Calculated properties

r²SCAN gives rhombohedral Cs8Li4Ge12SbAs3 (space group No. 146) a mean atomic volume of 32.1 Å³/atom.
In the lab, CaC2 (C11, I4/mmm) shows a formation enthalpy of -59.8 kJ/mol (298 K). r²SCAN+rVV10 predicts that CaC2 (space group R-3m) has an enthalpy of formation of 0.16 eV/atom.
r²SCAN gives triclinic FeSi22O44(PO4) (space group No. 1) a formation energy with respect to competing phases of 30 meV atom⁻¹.
r²SCANh gives triclinic Lu15Ti7WO39(OH) (space group No. 1) a mean atomic volume of 13.9 Å³/atom.
r²SCAN gives tetragonal Ba2Nb7O8Se2 (space group No. 139) a magnetization M of 0.00 μB per atom.
HSE predicts that KBa7Cu4(AsO4)7(SO4) (space group Pm) has a ρ of 4.30 g/cm³ and a formation energy with respect to competing phases of -2 meV atom⁻¹.
In experiments on TiO2 (I41/amd), the optical gap is 3.2 eV (the edge, not the first allowed direct transition, at room temperature, by optical absorption). HSE predicts that hollandite titanium dioxide has a theoretical VBM–CBM gap of 4.24 eV.
r²SCAN+rVV10 gives Na2Si9P2 (space group P-4m2) a ρ of 2.34 g/cm³, a formation energy with respect to competing phases of 75 meV atom⁻¹ and a cohesion energy of 4.19 eV/atom.
r²SCAN predicts that orthorhombic Al2PuN3 (space group No. 36) has a maximum magnetic moment on an individual atom of 4.38 μB, a spontaneous magnetization of 0.76 T and a magnetic energy difference ΔE = E_other − EFM (lowest-energy other order) of 4 meV per magnetic atom.
r²SCAN gives hexagonal TiMoC2 (space group No. 187) a ρ of 6.85 g/cm³, a cohesion energy of 6.82 eV/atom and an electronic density of states at the Fermi level N(EF) of 0.159 per eV per atom.
the study of adsorption in HSE06+D4 (starting from r²SCAN's structures) predicts that hexagonal Ta16CuGe4C8Se8 (0001) (space group No. 194) has a ΔE_ads of O (HSE06-D4) of 2.83 eV.
r²SCAN gives triclinic PdIn14Ge6S28 (010) (space group No. 2) (remark: perhaps lowered by a distortion) a surface energy of 0.29 J/m2.